Formula, Space group, Case, expt., Method, Result
orthorhombic TiWSi4, "F222, no. 22", "Va_W^0, supercell of 36 atoms", -, GGA-PBEsol, DOS within ~0.4 eV of EF 0.345 states/eV per atom
Sc3YAl2N6, C2, -, -, GGA-PBE, cell volume per atom 11.3 Å³ per atom
hexagonal ZrN, "P6_3/mmc, no. 194", -, "ZrN (Fm-3m): formation enthalpy -365.3 kJ/mol (298 K, NIST-JANAF thermochemical tables)", GGA-PBE, formation energy from the elements -1.92 eV/atom
NbTi3Si4, Pmmm, "neutral Si-on-Ti antisite (site 2 of 3), 32-atom cell", -, GGA-PBE, average outward displacement of the defect's nearest neighbors 0.029 angstrom; greatest distance moved by any host atom 0.278 angstrom
(1 0 0)-oriented monoclinic GaAlO3 surface, "C2/m, no. 12", 11.5 Å thick film, -, LDA, E_surf 0.93 J m-2
(1 0 0)-oriented orthorhombic In2AlAs2Sb surface, "Imm2, no. 44", 6.5 Å thick film, -, SCAN, electron affinity χ 4.58 eV
(11-20)-oriented rhombohedral ordered GaP0.5As0.5 surface, "R3m, no. 160", 5.8 Å thick film, -, PET-OMat-S (machine-learned potential), E_surf 0.66 J m-2
HfMoO5, Pmn21, "(100) surface, 9.6 Å film", -, GGA-PBEsol, ionisation energy 6.97 eV
(11-20)-oriented rhombohedral MgO2 surface, "R-3m, no. 166", 4.8 Å thick film, -, HSE06@PBE, ionisation energy 5.61 eV
ZrTiS4, P21/m, "(010) surface, 3.7 Å film", -, PET-OMAD-S+D3(BJ) (machine-learned potential), E_surf 0.77 J m-2
monoclinic Hg4Zn6Te5SSe4, "Pm, no. 6", -, -, GGA-PBE, excess enthalpy over a mechanical mixture of R3m Hg2Zn3S3Se2 and R3m Hg2Zn3Te3Se2 6.088 meV per atom
tetragonal TaWMo, "I4mm, no. 107", "Va_W^0, 27-atom host supercell, chemical potentials taken from the elemental phases", -, GGA-PBEsol, defect formation energy 4.14 eV
trigonal RhCo2, "P-3m1, no. 164", -, -, GGA-PBEsol, DOS within ~0.2 eV of EF 1.049 states/eV per atom; spin polarization near EF -6.71 %; highest spin moment of any atom 1.706 Bohr magnetons
(0 1 0)-oriented orthorhombic TiSi surface, "Cmmm, no. 65", 8.3 Å thick film, -, r²SCAN, vacuum work function 3.54 eV
(1 0 0)-oriented orthorhombic Cd3SSeTe surface, "Imm2, no. 44", 6.6 Å thick film, -, HSE06@PBE, computed band-gap energy 1.90 eV
triclinic ordered SnS1.5Se0.5, "P-1, no. 2", "S_i^0, 24-atom host supercell, chemical potentials taken from the elemental phases", -, PBE+D3(BJ), defect formation energy 1.29 eV